Calculated properties

ZrTiPd intermetallic in P4/nmm, #129 by GGA-PBEsol -> DOS near EF (about ±0.2 eV) 0.838 states/eV per atom, Voigt–Reuss–Hill shear modulus 47.50 GPa, VRH Young's modulus 128.3 GPa, C11 203.8 GPa, C12 97.77 GPa, C13 130.3 GPa
indium manganese mercury fluoride (In2MnHgF6) in Fm-3m, #225 by r²SCAN -> lowest zone-centre optic mode frequency (negative when imaginary) -88.10 cm^-1
Al3 As2 Sb1 in I-4m2, #119 by PET-OMat-S (machine-learned potential) -> lowest zone-centre optic mode frequency (negative when imaginary) 69.95 cm^-1
ordered KNa0.5Li0.5ZnTe2 in C222, #21 by r²SCAN -> static relative permittivity 13.9
TiTa2Nb3 in P4/mmm, +3% uniaxial strain along [110] by HSE -> calculated band gap Eg 0.00 eV
InAlB2N4 in Pm, -1.5% uniaxial strain along [001] by DFT-LDA -> calculated Eg (direct) 2.322 eV
TaNb5AsP5 in Imm2 by MACE-MPA-0 (machine-learned potential) -> lowest zone-centre optic mode frequency (negative when imaginary) 57.32 cm^-1
vanadium carbide (V3C4) in Immm, #71, on the lattice of V3B4 by WC -> DOS near EF (about ±0.2 eV) 0.518 states/eV per atom
Al2 Bi1 In3 P4 in R3m, #160 by GGA-PBEsol -> formation energy per atom -0.17 eV atom⁻¹
AgBSiO4 in I-4 by MACE-MPA-0 (machine-learned potential) -> C44 42.09 GPa, Poisson's ratio from the Hill-averaged bulk and shear moduli 0.322, polycrystalline longitudinal sound velocity 6.558 km s⁻¹, transverse sound velocity vt of the polycrystalline aggregate 3.360 km s⁻¹, Debye temperature from elastic constants 494.7 K
scandium monoselenide (ScSe) in P63/mmc, #194 by DFT-LDA -> mean atomic volume 19.2 Å3/atom [observed: ScSe (Fm-3m): volume 20.09 Å³/atom (diffraction)]
cesium hexafluoroosmate(V) (CsOsF6) in R-3m, #166 by r2SCAN+rVV10 (remark: doubtful) -> hole eff. mass (directional harmonic avg.) 8.060 m₀